Calculated properties

Calculations on In2O6SnZn (space group R3) with a model fitted to full electron-phonon transport (PBEsol, on bands fitted to HSE06's, with spin-orbit coupling) yield a best power factor with holes, as a mean over directions, by a model fitted to full matrix elements of 9.6 μW/(cm K²). Calculations on the (130) facet of In2Te8Zn5 (space group C2) with r2SCAN+rVV10 yield a surface energy of 0.45 J/m². Calculations on spinel zinc gallate (space group Fd-3m) (temperature: 300) with hybrid DFT (HSE06) yield a lattice thermal conductivity along c at 300 K by the Boltzmann equation in HSE06 of 23.32 W/(m K). Experiment gives ZnGa2O4 (Fd-3m) a thermal conductivity of 19.46 W/(m K) (polycrystal, 295 K). Calculations on BaNb6O16 (space group Amm2) with r2SCANh yield a net moment of 0.00 μB per atom. With DFT (r2SCAN), we obtain for NbRu2Tb (space group P4/mmm) (remark: 4f moments left out) a net moment of 0.00 μB per atom. With DFT (r2SCAN), we obtain for the (101) facet of Al4CaRhSi2 (space group P4/mmm) a work function of 3.40 eV. Calculations on Zr2Ni6Cu (space group C2/m) with DFT (r2SCAN) yield a product of λ and the phonons' mean square energy in r2SCAN, with any correction for spin-orbit coupling of 102 meV² and a logarithmic mean energy of the phonons that couple of 18.8 meV. With DFT (r2SCAN), we obtain for MnGe2Se4 (space group Pnma) a volume of 25.5 Å³ per atom. Calculations on B6Ta5 (space group Cmmm) with DFT (r2SCAN) yield a net moment of 0.00 μB per atom. Calculations on Au5K (space group P6/mmm) with r2SCAN, harmonic yield a top of the phonon spectrum by r2SCAN of 186 cm⁻¹, a lowest phonon among the waves that double the cell (negative if imaginary) by r2SCAN of 33 cm⁻¹, a ratio of the lowest phonon gap's upper edge to its lower (1 if there is no gap) by r2SCAN of 1, a root-mean-square displacement of Au along one axis at 0 K by r2SCAN of 0.03509 Å, a mean frequency of Au's vibrations by r2SCAN of 87 cm⁻¹ and a mean force constant of Au by r2SCAN of 107 N/m. Calculations on AsBO3Sr3 (space group P6_3/mmc) (temperature: 900, bands: hse06, carriers: holes, doping: 19) with perturbation theory (r2SCAN) yield an electronic permittivity, as AMSET was given it of 4.5. Calculations on BiF20Sb3 (space group C2) with r2SCAN+D4 yield a density of 4.80 g/cm³ and an energy above competing phases of -3 meV/atom.